1. hexagonal WSi$_{2}$ (P6$_{2}$22): PET-OMat-S (machine-learned potential) volume 13.6 Å³ per atom [experimental value: WSi2 (I4/mmm): volume = 13.48 Å³/atom (diffraction)]